Calculated properties

Formula; Symmetry; Case; Functional; Remark; Result; expt.
triclinic CuN3C3H4Cl; P-1; neutral C self-interstitial (C(i)), 24 atoms per supercell, pure elements as reference; PET-OMat-S+D3(BJ) (machine-learned potential); -; ΔEf 3.5 eV; -
tetragonal Br4 Cl2 Ni1 Rb2 (101) surface; I4/mmm; film thickness 5.8 Å; PBEsol; -; EA 5.5 eV; -
orthorhombic Ag2 Ca1 Ge1 S4 (100) surface; I222; film thickness 16.9 Å; rev-vdW-DF2; -; IP 5.4 eV; -
La3RhSe2; I4/mmm; (110) surface, 12.1 Å film; optB88-vdW; -; work function Φ 2.9 eV; -
orthorhombic Ge3 Mg1 Sr1; Cmcm; -; r2SCAN; -; "cell length a 4.332 angstrom; lattice constant b 27.16 angstrom; length of lattice vector c 3.997 angstrom; mass density 4.658 g/cc; average nearest-neighbor distance ⟨dNN⟩ 2.709 angstrom; smallest interatomic separation 2.453 angstrom"; -
LiMgN; F-43m; (110) surface, 5.3 Å film; PBEsol; -; theoretical band gap 0.8 eV; bulk LiMgN (alloy, Fm-3m): band gap = 3.2 eV (photoacoustic spectroscopy)
tetragonal Ag1 Au1 Ba1 Ge2 (100) surface; I-4m2; film thickness 6.9 Å; r2SCAN; -; average DOS within approximately ±0.2 eV of the Fermi level 0.505 states/eV per atom; -
triclinic As1 P2 Sr1; P-1; -; r2SCAN; -; E_form -0.7 eV per atom; -
orthorhombic Au3 In3 Sn2 (110) surface; Pmm2; film thickness 7.1 Å; PBEsol; -; "average nearest-neighbor distance ⟨dNN⟩ 2.881 angstrom; slab thickness between the outermost nuclei 5.879 angstrom; smallest interatomic separation 2.746 angstrom"; -
orthorhombic ordered Cd0.5Zn0.5S (010) surface; Pmc21; film thickness 20.6 Å; HSE06; -; surface energy 0.4 J m-2; -
orthorhombic In1 Ti4; Immm; -; PET-MAD-S 1.6 (machine-learned potential); -; E_form -0.1 eV per atom; -
trigonal Mg5 P4 Sr1; P-3m1; -; LDA; -; directional harmonic mean hole mass ⟨1/mh*⟩⁻¹ 0.300 m₀; -
tetragonal Ge2 Nb1 Sb2 V1; P4mm; neutral antisite Sb on the vanadium sublattice (Sb(V)), 24 atoms per supercell, pure elements as reference; r2SCAN; -; ΔEf 4.7 eV; -
Ti2CF2 MXene; -; 2D form, 1-layer-thick film; HSE06+D3(BJ); -; work function Φ 4.5 eV; -
In2GaAl2As5; C2; -; PBEsol; -; bulk elastic modulus 65 GPa; -
tetragonal As4 La5 S1 (110) surface; I4/mmm; film thickness 12.1 Å; r²SCAN+D4; -; average DOS within approximately ±0.2 eV of the Fermi level 0.239 states/eV per atom; -
trigonal ordered Cd0.5Zn0.5S0.625Te0.375; P3m1; neutral Zn vacancy (V(Zn)) (next to 3 S and 1 Te), 48 atoms per supercell, pure elements as reference; r²SCAN+D3(BJ); doubtful: it includes the strain energy of another functional's geometry; ΔEf 3.0 eV; -
rhombohedral Co2 Fe1 Ni2 (10-11) surface; R-3m; film thickness 6.4 Å; r2SCAN; -; work function Φ 4.6 eV; -
triclinic F10 Ni1 Pd1; P-1; -; rev-vdW-DF2; -; average distance d_avg from Ni to the 6 nearest atoms 1.849 angstrom; -
Cu3GaAl2Se6; C2; Co substituting for Al (site 1 of 3), 1 in 8; r2SCAN; -; "cell length a 7.899 angstrom; lattice constant b 11.07 angstrom; length of lattice vector c 12.49 angstrom; mean dopant–neighbour distance over the 4 closest atoms 2.382 angstrom; ΔV/V (per-atom volumes) -0.362 %"; -
Pd7Cu2; P-31m; neutral Cu vacancy, 27-atom cell; r2SCAN; -; average DOS within approximately ±0.4 eV of the Fermi level 1.286 states/eV per atom; -
monoclinic Mo6 Nb3 W1 (010) surface; P21/m; film thickness 9.0 Å; r2SCAN; -; "average nearest-neighbor distance ⟨dNN⟩ 2.677 angstrom; slab thickness between the outermost nuclei 6.743 angstrom; smallest interatomic separation 2.621 angstrom"; -
LiNbO3-type lithium metatantalate; -; Pb substitutional on Ta (Pb(Ta)), 1/8 substitution; r2SCAN; -; "total magnetic moment per cell 1 Bohr magnetons; largest local spin magnetic moment μ_spin 0.146 Bohr magnetons"; -
9R-barium ruthenium trioxide; R-3m; Zn substitutional on Ru (Zn(Ru)) (site 2 of 2), 1/6 substitution; PBEsol; -; average DOS within approximately ±0.4 eV of the Fermi level 0.591 states/eV per atom; -
monoclinic Au4 Hf1 Sc1 (010) surface; C2/m; film thickness 7.0 Å; PET-OMat-S (machine-learned potential); -; surface energy 1.7 J m-2; -
orthorhombic Co1 Ge1 Zr1 (010) surface; Pnma; film thickness 5.8 Å; MACE-MPA-0 (machine-learned potential); -; surface energy 2.1 J m-2; -
monoclinic Co1 Cu3 (010) surface; C2/m; film thickness 3.7 Å; r2SCAN; -; work function Φ 4.4 eV; -
orthorhombic ordered ScTa0.5Nb0.5O4; Immm; -; PBEsol; -; CBM effective mass 0.89 m₀; -
tetragonal HfSiO4 (hafnium(IV) silicate); I41/amd; -; HSE06; -; E_form -3.4 eV per atom; formation enthalpy = -2050.6 kJ/mol (hafnon (zircon structure), 298 K, drop solution calorimetry)
trigonal Ir6 La2 Zn1; P-3m1; -; r²SCAN+rVV10; doubtful: it includes the strain energy of another functional's geometry; E_form -0.4 eV per atom; -
tetragonal Au4 Hf1 Mn1; P4/mmm; -; PBEsol; -; net magnetic moment μ 0.7 Bohr magnetons per atom; -
orthorhombic Br1 Ga1 S1; Pmn21; 2D form, layer count 2; PBEsol+D3(BJ); -; IP 6.6 eV; -